First-principles data

| Formula | Symmetry | Case | Functional | Remark | Calculated band-gap energy [eV] | experimental value |
|---|---|---|---|---|---|---|
| double perovskite Sr2CaWO6 | P2_1/c | structure relaxed at the r²SCAN level | r2SCAN with spin-orbit coupling | - | 3.55 | band gap = 3.51 eV (double perovskite, powder, optical gap quoted from earlier work) |
| Tl4Nb2S11 | P-1 | geometry optimized at the r²SCAN+rVV10 level | G0W0 from r2SCAN | - | 2.08 | - |
| ytterbium titanate | Fd-3m | - | r2SCANh | - | 2.72 | - |
| PbVO2(SeO3)F | Pbca | - | r2SCAN0 | - | 5.16 | PbVO2(SeO3)F (orthorhombic): band gap = 2.69 eV |
| CsDyCdSe3 | Cmcm | geometry optimized at the r²SCAN+rVV10 level | HSE | 4f levels left out | 3.10 | band gap = 2.51 eV (single crystal, (001) face) |
| thorium oxysulfide | P4/nmm | - | DFT-LDA | - | 0.84 | optical gap = 2.22 eV (at an unstated temperature, by optical absorption, on a single crystal) |
| silver(I) phosphate | P-43n | - | BEEF-vdW | - | 0.35 | - |
| omeiite (OsAs2) | Pnnm | - | PBE0 | - | 1.94 | optical gap = 0.9 eV (298 K, diffuse reflectance) |
| KAsSe2 | Cc | geometry optimized at the r²SCAN+rVV10 level | r2SCAN+rVV10's gap plus its shift to 300 K, by r2SCAN's harmonic phonons, and in part a learned potential's expansion of a structure that it relaxed and DFT didn't | - | 1.44 | - |
| zinc blende aluminium phosphide | F-43m | structure relaxed at the r²SCAN level | PBEsol-1/2 | - | 3.03 | band gap = 2.4 eV (cubic, 298 K) |
| Bi7O5F11 | C2 | structure relaxed at the r²SCAN level | r2SCANh | - | 5.26 | band gap = 4.05 eV (UV-vis diffuse reflectance) |
| KSi2P3 | C2/c | structure relaxed at the r²SCAN level | G0W0 from PBE | - | 1.86 | - |
| CeWO4Cl | Pc | - | PBE0 | - | 3.85 | - |
| LiSrBO3 | P2_1/c | structure relaxed at the r²SCAN level | PBE0 | - | 6.97 | LiSrBO3 (P21/c): optical gap = 5.81 eV (powder, sol-gel phosphor host, Gd-doped samples studied, diffuse reflectance) |
| cesium thiocyanate | Pnma | - | BLYP | it relaxed far from the starting structure | 3.84 | - |
| cubic sodium chlorate | - | - | HSE | - | 7.66 | - |